At the r2SCAN level, delta′-niobium nitride [P63/mmc] (+0.75% uniaxial strain along [1-100]) shows a cell parameter a of 2.985 angstrom, a c of 5.573 angstrom, a volumetric mass density of 8.298 g cm⁻³, an average nearest-neighbor distance of 2.211 angstrom, a shortest N–X distance (X in the first shell) of 2.211 angstrom and a longest center-to-vertex distance in the N coordination polyhedron of 2.217 angstrom. In the lab, unstrained NbN (P63/mmc) shows a = 2.967, c = 5.538 Å (diffraction). In the lab, unstrained NbN (phase not stated) shows a density of 8470 kg/m³.